Na2TaBiO6 (No. 146), ε_biax = -1.6% in the (0001) plane by r²SCAN => mean atomic volume 12 A^3/atom
D022 VPt3 (No. 139), -0.75% [110] uniaxial strain by SOGGA11 => density of states within about 0.2 eV of the Fermi energy 1.006 states/eV per atom, average band velocity magnitude at E_F 2.893 10⁵ m/s, maximum local spin moment 0.001 μB, E_strain 0.974 meV per atom, uniaxial normal stress (compression negative) -2.632 GPa [experimental value: unstrained VPt3 (phase not stated): ordered moment = 1 μB (for V, 1.7 K, atomically ordered)]
Ta3Mo5 (Im-3m), on the lattice of V3Mo5 by r²SCAN => theoretical E_g 0.0 eV
K2Cd2OSe2 (C2/m) by vdW-DF-cx => theoretical minimum direct band gap 1.352 eV
Ca2AlSi (No. 38), with the lattice vectors of Ca2GaSi by SCAN => theoretical E_g 0.0 eV
Ta5Fe (No. 123), +2.4% (100) biaxial strain, out-of-plane dimension fixed by r²SCAN => mean distance to the closest neighbouring atom 2.817 Å, smallest first-neighbour distance of tantalum 2.755 Å, first-shell Ta bond distance (max.) 3.520 Å
K2LiAs (No. 160), with the lattice vectors of K2LiP by HSE (remark: doubtful: it relaxed to a cell whose proportions differ from the given one's by over 8%) => theoretical E_g 0.5 eV
RuCoNiAl3 (No. 99), ε_biax = -2% in the (110) plane by LAK => density of states within about 0.2 eV of the Fermi energy 0.310 states/eV per atom
ScAl2N3 (No. 119) by GAM => E_f -0.7 eV/atom
CrTiWN3 (No. 156) by HSE => density of states within about 0.2 eV of the Fermi energy 0.296 states/eV per atom, Voigt–Reuss–Hill shear modulus 244.2 GPa, Young's modulus E in the Hill approximation 595.2 GPa, elastic stiffness c11 689.5 GPa, elastic stiffness c12 189.4 GPa, elastic stiffness c13 145.8 GPa
ZnCd2Se3 (P3m1) by LDA => theoretical E_g 0.3 eV [experimental value: ZnCd2Se3 (alloy, P63mc): band gap = 1.99 eV (295 K, photoluminescence)]
Ti8ZnPt3 (C2/m) by GGA-PBEsol => E_f -0.6 eV/atom